Computed values

Crystal  Symmetry  Case  Functional  Remark  Result  measured
cubic perovskite calcium ferrate(IV)  -  fixed SrFeO3 cell  MACE-MPA-0 (machine-learned potential)  -  lowest q = 0 optical phonon frequency ν_opt (minus sign if imaginary) -101.4 1/cm  -
IrGaS  #31  -  GGA-PBEsol  -  heat of formation -0.48 eV/atom  -
YInSSe  #160  -  GGA-PBEsol  -  directionally averaged hole effective mass (harmonic mean) 0.266 m0  -
HfCuGe  #187  -  GGA-PBEsol  doubtful: it relaxed to a cell whose proportions differ from the given one's by over 8%  volume per atom 15.6 Å³/atom  -
β-Y2Si2O7  C2/m  +1.5% biaxial strain in the (100) plane, other dimensions held  rVV10  -  calculated direct band gap 4.474 eV  -
Co4Al3Ge  P4/mmm  -3% biaxial strain in the (001) plane, other dimensions held  PBEsol+SOC  -  mean density of states in a window of roughly ±0.2 eV centred on EF 0.491 states/eV per atom; maximum atom-resolved spin moment 0.473 μ_B; magnitude of the largest atomic orbital magnetic moment 0.014 μ_B  -
Mg2CuAlSe4  #121  under biaxial strain of -1.5% in the (100) plane  HSE  without LO-TO splitting  highest Γ-point phonon frequency 359 1/cm  -
cadmium tetraphosphide  #14  -  HSE06@PBE  -  calculated VBM–CBM gap 0.82 eV  optical gap 1.0 eV (monoclinic, polycrystal, 300 K, optical absorption edge)
Ti2Nb2SeS  #74  -  r²SCAN+SOC  doubtful: it includes the strain energy of another functional's geometry  heat of formation -0.94 eV/atom  -
TaNiP  #187  -  GGA-PBEsol  -  volume per atom 13.1 Å³/atom  -
orthorhombic magnesium silicon nitride  -  biaxially strained by +2.25% in the (100) plane, cell otherwise fixed  MS-PBEl  -  strain energy 13.09 meV atom⁻¹; ⟨σ∥⟩ (tension positive) 8.843 GPa  -
hexagonal Al4SiC4  -  -  PET-OMat-S+D3(BJ) (machine-learned potential)  -  volume per atom 11.1 Å³/atom  volume 11.20 Å³/atom (298 K, diffraction)
HfAuAl  #194  fixed NbAuAl cell  HSE  -  lowest q = 0 optical phonon frequency ν_opt (minus sign if imaginary) 46.52 1/cm  -
Hf2VS3Te3  #156  fixed Hf2NbS3Te3 cell  r²SCAN+rVV10  -  net magnetization 0.14 μB per atom  -
ZrSn2O6  #162  -  GGA-PBEsol  -  static εr 19.3  -
Ba2CdTeO6  R-3  -  TASK  -  me* 0.30 m0  -